[hybrid DFT (HSE06)] Y3AsS2 (Immm, #71), neutral V_S center, 30 atoms per supercell: density of states within about 0.4 eV of the Fermi level = 0.333 states/eV per atom
[DFT (r2SCAN)] Pt3Si (C2/m): lattice constant a = 7.686 Å, lattice constant b = 7.860 Å, lattice constant c = 5.388 Å [experiment: a = 7.724, b = 7.767, c = 5.39 Å (on the paper's own axes)]
[HSEsol] PdNi3GeSi (P3m1, #156), (11-20) face, 7.9 Å thick layer: calculated band gap = 0.0 eV
[DFT (r2SCAN)] Hf2CoAl8 (P4/mmm, #123), neutral V_Al center (site 2 of 3), 33 atoms per supercell: mean outward shift of the defect site's first shell of neighbours = -0.029 Å, largest shift of a host atom = 0.054 Å